C [Fd-3m], +3% biaxial strain in the (110) plane / AIREBO (force field) / atomic volume 6 Å3/atom; vs lab value: unstrained C (Fd-3m): volume 5.67 Å³/atom (diffraction)
hexagonal tungstia [No. 191] / DFT-PBEsol / atomic volume 15 Å3/atom; vs lab value: volume 14.99 Å³/atom (diffraction)
GdNd₄Ru₈Pb₁₅ [No. 6] / PBE+U / atomic volume 24 Å3/atom
Ga₂O₃ (gallium sesquioxide) [No. 33], in the unit cell of Al₂O₃ / DFT-r2SCAN / CBM effective mass 0.31 m₀; vs lab value: Ga2O3 (β, C2/m): electron mass 0.28 m_e (isotropic average, n-type, optical Hall effect)
HfTi2NbN4 [P4mm], -1.5% biaxial strain in the (100) plane / PET-MAD-S 1.6 (machine-learned potential) / atomic volume 10 Å3/atom
Pt₂GeNi [No. 31] / WC (remark: doubtful: it includes the strain energy of another functional's geometry) / formation energy -0.2 eV/atom
WTiMoS₆, nanosheet, uniaxial ΔL/L0 = +0.5% along the in-plane direction orthogonal to a shortest lattice vector / optB86b-vdW / theoretical smallest direct gap 0.296 eV
Sr2HfTiO6 [P4mm] / MACE-MPA-0+D3(BJ) (machine-learned potential) / atomic volume 13 Å3/atom
CdPbP2 [P-4m2], at 2 GPa / DFT-PBE / theoretical E_gap 0.0 eV
LiGaHf2O6 [Pmm2] / PW91 / theoretical E_gap 1.5 eV
MoReP₂Cl₂ [No. 8], biaxially strained by -4.5% in the (100) plane / PBE+D3(BJ) / maximum first-shell bond length around molybdenum 2.482 Å / lattice strain perpendicular to the (100) planes 3.431 %
Ti₆GaSb [No. 187], pressure: 10 GPa / DFT-PBEsol / density of states within about 0.2 eV of the Fermi energy 0.961 states/eV per atom